DFT results

In experiments on Cr2(SO4)3 (R-3), a = 8.124, c = 21.944 Å (diffraction). HSEsol gives Cr2(SO4)3 in R-3 a lattice parameter a of 8.113 Å and a length of lattice vector c of 21.885 Å.